DFT results

NiO/NiO/NiO/Ag(100) under 2% tensile strain | VASP (PBE+U) | work function W: 3.59 eV | E_order: 54.3 meV | work of separation: 0.481 J/m²
InF3 (space group R-3c, rhombohedral) | r2SCAN+rVV10 | ρ_calc: 5.11 g/cm3 | energy above the convex hull of competing phases: 9 meV atom⁻¹ | cohesive energy Ec: 4.16 eV/atom [observed: density 4.39 g/cm³ (hexagonal, 298 K), cohesive energy 4.31 eV per atom (heats of formation)]
SrSiN2 (space group P21/c, monoclinic) | r2SCAN | volume: 13.8 A^3/atom [observed: volume 13.71 Å³/atom (150 K, diffraction)]
CsGaF4 (space group Pmmn, orthorhombic) | r2SCAN | ρ_calc: 4.84 g/cm3 | energy above the convex hull of competing phases: -13 meV atom⁻¹ | cohesive energy Ec: 4.20 eV/atom